DFT results

DFT-PBEsol run on AlBN2 (space group P3m1, #156), -2.4% equibiaxial strain in (0001) (remark: without LO-TO splitting) finished: highest optical phonon frequency at Γ = 1027 cm⁻¹
DFT-r2SCAN run on CdZnGe4O10 (space group Amm2), -0.8% biaxial strain in the (001) plane (remark: doubtful) finished: directionally averaged hole effective mass (harmonic mean) = 1.291 m_e
DFT-PBEsol run on MoAl3 (space group I4/mmm), +1.6% uniaxial strain along [110], other dimensions held finished: average nearest-neighbor distance = 2.670 Å, shortest Mo–neighbor distance in the first coordination shell = 2.670 Å, longest Mo–X distance (X = first-shell neighbor) = 2.819 Å
DFT-PBE run on FeZn3C4 (space group Immm) (remark: doubtful: it includes the strain energy of another functional's geometry) finished: E_f = 0.75 eV/atom
DFT-PBEsol run on BST50 (BaSrTi2O6) (space group P4mm, #99), -1.5% equibiaxial strain in (001) finished: calculated energy gap = 1.85 eV; vs lab value: Ba0.5Sr0.5TiO3 (alloy, Pm-3m): optical gap = 3.96 eV (film)
AM05 run on Ga2InAsSb2 (space group P3m1) finished: electronic density of states near the Fermi level (within about 0.2 eV) = 0.071 states/eV per atom
PET-MAD-S 1.6 (machine-learned potential) run on KNaI2 (space group R-3m, #166), +3% biaxial strain parallel to (0001), zero out-of-plane strain finished: energy relative to the unstrained structure = 6.587 meV/atom, ⟨σ_∥⟩ (tension positive) = 0.865 GPa
DFT-PBEsol run on niobium diselenide (NbSe2) (space group I41/amd, #141) finished: volume per atom = 21.0 Å³ per atom; vs lab value: NbSe2 (P-6m2): volume = 21.56 Å³/atom (diffraction)
DFT-PBEsol run on C40 chromium disilicide, uniaxial ε_[0001] = +2.4%, ε_⊥ = 0 finished: calculated energy gap = 0.36 eV; vs lab value: unstrained CrSi2 (P6222): band gap = 0.35 eV
DFT-PBE run on PbZnSSe (space group Pmm2, #25) finished: conduction-band effective mass = 0.33 m_e
DFT-PBE run on HfMoCo2Si2 (space group Pmc21, #26), -1.5% equibiaxial strain in (001) finished: lattice parameter along the a axis = 3.632 Å, lattice parameter b = 6.942 Å, c = 6.295 Å, density ρ = 9.383 g/cm³, average nearest-neighbor distance = 2.380 Å, shortest Si–neighbor distance in the first coordination shell = 2.226 Å
DFT-PBEsol run on ZrRu (space group Pm-3m, #221), in the TiRu lattice finished: electronic density of states near the Fermi level (within about 0.2 eV) = 0.297 states/eV per atom, average band velocity magnitude at E_F = 8.116 10⁵ m/s, direction-averaged ω_p = 6.572 eV, ρ_0λ averaged over transport directions = 10.35 10⁻¹⁶ Ω m²
DFT-PBE run on hafnium silicate (HfSiO4) (space group I41/amd, #141), shear strain of +3.38% between the [100] and [001] directions finished: average nearest-neighbor distance = 1.717 Å, shortest Si–neighbor distance in the first coordination shell = 1.631 Å, longest Si–X distance (X = first-shell neighbor) = 1.646 Å
LAK run on LaYAl2O6 (space group R32, #155), under uniaxial strain of -1.2% in the [0001] direction finished: calculated lowest direct bandgap = 5.402 eV
DFT-PBE run on Ba3Ti2SnO9 (space group Cmmm, #65), shear strain of +3.38% between the [010] and [100] directions (remark: doubtful) finished: conduction-band effective mass = 1.50 m_e
DFT-r2SCAN run on V4AlTe8 (space group F-43m) finished: electronic density of states near the Fermi level (within about 0.4 eV) = 0.352 states/eV per atom, spin polarization near E_F = 78.82 %, largest on-site spin moment = 1.940 μB
DFT-PBE run on In4PAs2Sb (space group Amm2, #38), uniaxial ε_[010] = +1.6%, ε_⊥ = 0 finished: energy relative to the unstrained structure = 2.021 meV/atom, uniaxial stress (+ tensile, − compressive) = 1.311 GPa
GFN1-xTB (tight binding) run on Ge3Si2C (space group Imm2, #44), under uniaxial strain of -1.5% in the [001] direction finished: volume per atom = 19.0 Å³ per atom
SevenNet-l3i5 (machine-learned potential) run on SrCaRu2O6 (space group I-42m, #121), +0.5% equibiaxial strain in (001) finished: energy relative to the unstrained structure = 0.381 meV/atom, ⟨σ_∥⟩ (tension positive) = 1.013 GPa
DFT-PBEsol run on bismuth tellurochloride (BiTeCl), two-dimensional structure finished: calculated energy gap = 1.81 eV
DFT-PBEsol run on GeSiO4 (space group P21, #4), under 4 GPa pressure finished: volume per atom = 13.5 Å³ per atom
DFT-PBEsol run on PtNiGe2 (space group P21/m, #11), +1.5% equibiaxial strain in (001) finished: lattice parameter along the a axis = 5.536 Å, lattice parameter b = 3.650 Å, c = 5.894 Å, density ρ = 11.13 g/cm³, average nearest-neighbor distance = 2.399 Å, shortest Pt–neighbor distance in the first coordination shell = 2.500 Å
PBE+D3 run on cubic silicon nitride finished: calculated lowest direct bandgap = 3.374 eV; vs lab value: band gap = 5.05 eV
DFT-PBEsol run on Au4GaAl7 (space group R3m, #160) finished: volume per atom = 18.0 Å³ per atom